Task: estimate the DFT-r2SCAN result for SrSnS2 (space group R-3m) (on the lattice of SrPbS2).
Answer: calculated band gap Eg 1.63 eV

Q: What does DFT-PBEsol give for rhombohedral In₃Ga₄P₄As₃ (space group R3m) (remark: doubtful: the gap is so narrow that the bands may be crossed or inverted)?
A: The calculated smallest valence-to-conduction band gap at the same k-point is 0.090 eV.

Task: estimate the DFT-PBEsol result for hexagonal HfZr₂RuN₄ (space group P6̄m2).
Answer: V/N 11.2 Å3/atom

Q: What does RPA@r2SCAN give for orthorhombic tantalum(V) oxide (space group Cmmm)?
A: The formation energy is -2.97 eV atom⁻¹.
Experimentally, Ta2O5 (phase not stated) has a formation enthalpy of -2090 kJ/mol (298 K).

Task: estimate the DFT-HSE06 result for tetragonal LiAgGa₂Se₄ (space group I4̄2m) (lattice parameters set to LiAgGa₂S₄ values).
Answer: calculated band gap Eg 2.27 eV
When unstrained Li0.5Ag0.5GaSe2 (alloy, I-42d) is measured, the band gap is 2.2 eV.

Task: estimate the vdW-DF3-opt2 result for rhombohedral InAl₅N₄As₂ (space group R3).
Answer: V/N 16.0 Å3/atom

Task: estimate the TM result for monoclinic ScGaAl₂N₄ (space group P2/m).
Answer: formation energy -1.16 eV atom⁻¹

Task: estimate the PET-OMat-S (machine-learned potential) result for trigonal Cd₃ZnSe₄ (space group P3m1).
Answer: V/N 28.3 Å3/atom

Task: estimate the r2SCAN+SOC result for orthorhombic HfTaSi (space group Ima2).
Answer: near-Fermi-level density of states (DOS, window half-width ≈ 0.2 eV) 0.516 states/eV per atom

Q: What does rSCAN give for orthorhombic Ca₃SeC₃ (space group Cmmm) (ε_[010] = +1%, uniaxial)?
A: The calculated smallest valence-to-conduction band gap at the same k-point is 0.656 eV.

Q: What does HSE06+D3(BJ) give for monoclinic hafnium triselenide (space group P2₁/m) (ε_[010] = +0.75%, uniaxial)?
A: The calculated smallest valence-to-conduction band gap at the same k-point is 1.088 eV, the strain energy per atom is 0.508 meV per atom and the uniaxial stress (+ tensile, − compressive) is 1.011 GPa.

Task: estimate the DFT-PBEsol result for orthorhombic RbCu₂VS₄ (space group Ama2).
Answer: V/N 22.0 Å3/atom
In experiments on RbCu2VS4 (Ama2), the volume is 22.71 Å³/atom (293 K, diffraction).

Task: estimate the DFT-PBEsol result for trigonal Cu₄In₃GaO₈ (space group P3̄m1) (remark: doubtful).
Answer: hole effective mass mh* harmonically averaged over directions 2.758 m₀

Q: What does DFT-HSE06 give for tetragonal CsLiMnTe₂ (space group I4̄m2) ((001) in-plane biaxial strain of +1.6%) (remark: not the ground state)?
A: The net magnetization is 1.00 μB/atom.

Q: What does DFT-PBEsol give for monoclinic Sn₃Si₂Ge (space group Cm) (remark: doubtful: it relaxed to a cell whose proportions differ from the given one's by over 8%)?
A: The maximum zone-centre vibrational frequency of the computational cell is 378.3 cm^-1 and the energy of mixing ΔE_mix (reference states: SnGe and SnSi, both in space group Imm2) is 11.96 meV per atom.

Task: estimate the DFT-r2SCAN result for Sc2InAlN4 (space group P3m1).
Answer: calculated band gap Eg 2.18 eV